DFT results

Ca4YSe5 [I4/mmm] / DFT (LDA) / D(E) averaged from about 0.4 eV below to about 0.4 eV above E_F 0.177 states/eV per atom
alpha-PtTi(110) surface, film thickness 7.1 Å / DFT-HSE06 / workfunction 4.21 eV
GaAl3As4 [I-42m], Hg substituting for Al (site 1 of 2), 1 in 12 / DFT-HSE06 (remark: doubtful: it includes the strain energy of another functional's geometry) / ΔE_sub 2.33 eV
Cd2HgSeTe2 [C2, monoclinic], As atom occupying a Te lattice site, 1/8 substitution / DFT-PBEsol / ΔE_sub 1.05 eV
zinc-blende cadmium selenide / DFT-r2SCAN / electron effective mass m* 0.09 mₑ; vs observed: CdSe (F-43m): electron mass 0.119 m_e (film, doped, 10.5 nm, 4.2 K, cyclotron resonance)
Ga3In(100) surface [I4/mmm, tetragonal], film thickness 10.2 Å / optB88-vdW / workfunction 4.08 eV
La2RhSn4 [Amm2], (110) surface, 4.8 Å film / DFT-r2SCAN / workfunction 3.42 eV
Br6K2V(001) surface [C2/m, monoclinic], film thickness 5.9 Å / DFT-HSE06 / surface energy γ 0.05 J/m^2
PdPt3P2Te6 [C2/m] / MACE-MPA-0 (machine-learned potential) / Voigt–Reuss–Hill shear modulus 19.68 GPa / VRH Young's modulus 50.49 GPa / highest Gamma-point phonon wavenumber of the calculated cell 259.3 1/cm / mixing enthalpy with respect to P-3m1 Pd2PTe3 and P-3m1 Pt2PTe3 0.840 meV atom⁻¹ / ν_VRH 0.283 / polycrystalline longitudinal sound velocity 2.757 km s⁻¹
Bi3Sb3Se2Te7 [Cm, monoclinic], P atom occupying a Se lattice site (next to 1 Bi and 2 Sb), 1/6 substitution / rVV10 / ΔE_sub 1.15 eV
Ag3MnO8P2 [P-1, triclinic], neutral P-site vacancy, 42-atom supercell / PBEsol+DMFT / maximum dynamically screened moment of a d shell in the paramagnetic state 3.883 μ_B / highest instantaneous on-site magnetic moment of the d electrons 3.978 μ_B
CoHf5Ru4(101) surface [P4/mmm, tetragonal], film thickness 9.4 Å / DFT-HSE06 (remark: doubtful: it includes the strain energy of another functional's geometry) / surface energy γ 2.76 J/m^2
Al9Nb2Ta(100) surface [C2/m, monoclinic], film thickness 12.8 Å / DFT-r2SCAN / average nearest-neighbor distance ⟨d_NN⟩ 2.692 Å / distance between the top and bottom atomic planes of the slab 11.71 Å / minimum distance between any two atoms 2.624 Å
Cl6Rb2Re(111) surface [Fm-3m, cubic], film thickness 11.5 Å / DFT-PBEsol (remark: not the ground state) / magnetization M 0.33 μB/atom
Pt3Cu7 [C2/m] / MEAM (force field) / lowest optical phonon frequency at Γ (imaginary shown as negative) 70.26 1/cm
MnS2 [P63mc], sheet, 2 layers / rev-vdW-DF2 / D(E) averaged from about 0.2 eV below to about 0.2 eV above E_F 0.439 states/eV per atom / spin polarisation in the vicinity of the Fermi level -20.10 % / maximum site-projected spin moment 2.713 μ_B
Fe2Co2Ni3Au5 [Cm] / BEEF-vdW / magnetization M 0.89 μB/atom
AlTa2W [P4/mmm, tetragonal], Zn atom occupying an Al lattice site, 1/8 substitution / r2SCAN+SOC / ΔE_sub 0.50 eV
Ag5Pt3 [P4/mmm, tetragonal] / DFT (LDA) (remark: doubtful) / D(E) averaged from about 0.4 eV below to about 0.4 eV above E_F 0.743 states/eV per atom
In9Rh2 [P21/c, monoclinic], Co atom occupying a Rh lattice site, 1/8 substitution / SOGGA (remark: doubtful: it includes the strain energy of another functional's geometry) / ΔE_sub 1.19 eV
Sr2AgPdNi8 [P-6m2] / DFT-r2SCAN / average volume per atom 15.4 Å³ per atom
barium disulfide [C2/c, monoclinic] / optB88-vdW / average volume per atom 30.3 Å³ per atom; vs observed: volume 29.04 Å³/atom (diffraction)
H6PtSr2(110) surface [Cmce, orthorhombic], film thickness 10.2 Å / N12-SX / ionization energy 4.24 eV
perite BiClO2Pb / DFT-HSE06 / unit cell dimension a 5.648 Å / lattice constant b 12.61 Å / cell parameter along the c axis 5.582 Å / density ρ 8.083 g/cc / average nearest-neighbor distance ⟨d_NN⟩ 2.476 Å / minimum distance between any two atoms 2.215 Å; vs observed: a = 5.627, b = 12.425, c = 5.575 Å (diffraction, on the paper's own axes), density 8.16 g/cm³ (perite)
ZnInAsSe [R3m] / DFT-HSE06 / average volume per atom 26.0 Å³ per atom
TaWMo2 [P4/mmm] / PET-MAD-S 1.6 (machine-learned potential) / K_0 198 GPa
gamma-TiAl [P4/mmm], Cr substituting for Al, 1 in 16 / DFT-r2SCAN / unit cell dimension a 2.822 Å / cell parameter along the c axis 3.998 Å / average distance from the dopant site to its 12 nearest neighbors 2.750 Å / volume change per atom -0.796 %
GeOSe2Sr [P212121, orthorhombic], Ca atom occupying a Sr lattice site, 1/8 substitution / SevenNet-l3i5 (machine-learned potential) / ΔE_sub 0.34 eV
AsBi5Pd6Sb2 [P1, triclinic], intermediate defect pair / MS-B86bl / D(E) averaged from about 0.4 eV below to about 0.4 eV above E_F 0.452 states/eV per atom
B-tantala(110) surface [C2/c, monoclinic], film thickness 9.1 Å / DFT-r2SCAN / surface energy γ 1.14 J/m^2
AgCu2PSe4 [I-42m, tetragonal] / MS0 / calculated bandgap energy 0.59 eV
Sc2TiRu3Si3 [Cm] / DFT-PBEsol (remark: doubtful: it relaxed to a cell whose proportions differ from the given one's by over 8%) / D(E) averaged from about 0.4 eV below to about 0.4 eV above E_F 0.432 states/eV per atom